DFT results

formula  space group  system  method  remark  highest Γ-point phonon frequency [cm⁻¹]  experiment
Y$_2$Sc$_2$GaN$_5$  #160  -  PET-OMat-S (machine-learned potential)  without LO-TO splitting  609  -
CrMnB$_8$  #10  -  PET-OMat-S (machine-learned potential)  without LO-TO splitting  928  -
AlCu  #59  +1.2% biaxial strain in the (010) plane  DFT (r2SCAN)  without LO-TO splitting  347  -
RbCl  #221  -  SevenNet-l3i5 (machine-learned potential)  without LO-TO splitting  86  RbCl (Fm-3m): highest zone-centre phonon 118 cm⁻¹ (film, far-infrared transmission)
cubic diamond (C)  -  -  DFT (PBE)  without LO-TO splitting  1291  highest zone-centre phonon 1332 cm⁻¹ (diamond, single crystal, Raman)
Co$_7$Pd$_3$  #156  -  PET-OMat-S (machine-learned potential)  without LO-TO splitting  287  -
CdSc$_2$O$_4$  #227  on the lattice of CdIn2O4  DFT (PBE)  without LO-TO splitting  541  -
TiVSi$_2$  #25  -  MACE-MPA-0 (machine-learned potential)  without LO-TO splitting  381  -